DFT results

Calculations on trigonal NbWAl10 intermetallic (P312) ((0001) biaxial strain, ε = +1%) with r²SCAN yield a strain component in the direction normal to (0001) of -0.459 %.

With PBEsol, we obtain for trigonal indium gallium phosphide (InGaP2) (P3m1) a formation energy from the elements of -0.26 eV atom⁻¹.

With PW91, we obtain for monoclinic Co3GeNiSi3 (Pm) a formation energy from the elements of -0.39 eV atom⁻¹.

With PBEsol, we obtain for Fe3Si (Fm-3m) (on the lattice of Fe3Ga) a net magnetic moment μ of 1.30 μB per atom. Experimentally, unstrained Fe3Si (D0_3, Fm-3m) has a saturation moment per atom of 1.15 μB (polycrystal, 300 K, MPMS magnetometry).

With PBEsol, we obtain for cubic strontium barium hafnium oxide (SrBaHf2O6) (Fm-3m) (remark: doubtful) a directionally averaged hole effective mass (harmonic mean) of 1.205 m_0.

With PBE, we obtain for BaS2 (C2/c) (+2.25% shear strain between [100] and [010]) an energy relative to the unstrained structure of 0.547 meV/atom and a shearing stress of 0.267 GPa.

With SevenNet-l3i5 (machine-learned potential), we obtain for Ni3Pb2S2 (R-3m) (-1.5% biaxial strain in the (0001) plane) a mean atomic volume of 18.1 A^3/atom. In the lab, unstrained Ni3Pb2S2 (R-3m) shows a volume of 17.51 Å³/atom (diffraction).

Calculations on trigonal tungsten chromium boride (W3CrB8) (P3m1) with SevenNet-l3i5 (machine-learned potential) yield a mean atomic volume of 9.0 A^3/atom.

With PBEsol, we obtain for tetragonal indium gallium arsenide (In2Ga3As5) (I-4m2) (uniaxial strain ∥ [110]: +2.25%) an a-axis length of 4.151 angstrom, a lattice parameter c of 29.02 angstrom, a mass per unit volume of 5.404 g/cm³, a mean nearest-neighbour distance of 2.506 angstrom, a smallest first-neighbour distance of gallium of 2.478 angstrom and a longest Ga bond length in the first coordination shell of 2.486 angstrom.

With PBEsol, we obtain for hexagonal Au3Ag3Sn2 intermetallic (P-6m2) a formation energy from the elements of -0.08 eV atom⁻¹.

With PBE, we obtain for cubic trivanadium silicide (Pm-3n) (keeping the Cr3Si lattice) an electronic DOS in a window of about ±0.2 eV centered on the Fermi energy of 1.390 states/eV per atom.

With PBE, we obtain for cubic lanthanum palladium boride (LaPd3B) (Pm-3m) (pressurized to 4 GPa) an a-axis length of 4.372 angstrom, a mass per unit volume of 9.316 g/cm³ and a mean nearest-neighbour distance of 2.367 angstrom. As measured, LaPd3B (Pm-3m) at ambient pressure has a = 4.229 Å (diffraction).